Computed values

With GGA-PBEsol, we obtain for cubic Y3SiC (Pm-3m) a near-Fermi-level density of states (DOS, window half-width ≈ 0.2 eV) of 0.409 states/eV per atom, a VRH shear modulus G of 68.56 GPa, a polycrystalline Young's modulus (Hill) of 164.5 GPa, an elastic constant C11 of 212.6 GPa, an elastic constant C12 of 30.77 GPa and an elastic constant C44 of 56.70 GPa. With GGA-PBEsol, we obtain for rhombohedral Al5N2P2Sb (R3m) (+1.5% uniaxial strain along [11-20]) (remark: doubtful) a near-Fermi-level density of states (DOS, window half-width ≈ 0.2 eV) of 0.198 states/eV per atom. Calculations on 1T-VS2 (P-3m1) (+3.38% shear strain between [11-20] and [0001]) with LDA yield a near-Fermi-level density of states (DOS, window half-width ≈ 0.2 eV) of 0.658 states/eV per atom, a mean Fermi speed of 3.541 10⁵ m/s, a maximum local spin moment of 0.000 μB, a strain energy per atom of 1.586 meV/atom and a τ_shear of 0.961 GPa. With MGGAC, we obtain for tetragonal Au2ZnSiO4 (I-4) (on the lattice of Ag2ZnSiO4) a theoretical E_gap of 0.0 eV. With r²SCAN, we obtain for Sn2PbSi5 (Cm) an E_form of 0.2 eV/atom. Calculations on ReNb2S2Se4 (P3m1) with GGA-PBEsol yield a near-Fermi-level density of states (DOS, window half-width ≈ 0.2 eV) of 0.737 states/eV per atom, a spin polarization near the Fermi level of 24.53 % and a maximum local spin moment of 0.636 μB. With LAK, we obtain for AgAlO2 (P63/mmc) an E_form of -2.2 eV/atom. With GGA-PBEsol, we obtain for Co2NiGe2 (R3m) (at 12 GPa) an average volume per atom of 11 Å³/atom. Calculations on Be2ZnCdSe4 (I-4) with r2SCAN+rVV10+SOC yield a theoretical E_gap of 2.6 eV. With GGA-PBEsol, we obtain for rock salt MgSe (Fm-3m) (-2% uniaxial strain along [111]) an average volume per atom of 20 Å³/atom. Calculations on tetragonal MgHfZrPd (P4mm) with r2SCAN+SOC yield a near-Fermi-level density of states (DOS, window half-width ≈ 0.4 eV) of 0.548 states/eV per atom. With MACE-MPA-0+D3(BJ) (machine-learned potential), we obtain for orthorhombic MgTiO3 (Cmcm) a VRH shear modulus G of 72.86 GPa, a polycrystalline Young's modulus (Hill) of 193.7 GPa, a Hill-averaged Poisson ratio of 0.329, a longitudinal sound speed in the polycrystalline material of 8.333 km/s, a S-wave velocity of the polycrystalline material of 4.203 km/s and a Debye temperature from elastic constants of 658.4 K. In the lab, MgTiO3 (R-3) shows a Debye temperature of 687 K (from elastic constants, from the density and sound velocities measured by Liebermann). In the lab, MgTiO3 (ilmenite structure, R-3) shows a longitudinal speed of sound of 8.38 km/s (polycrystal) and a transverse speed of sound of 4.49 km/s (polycrystal).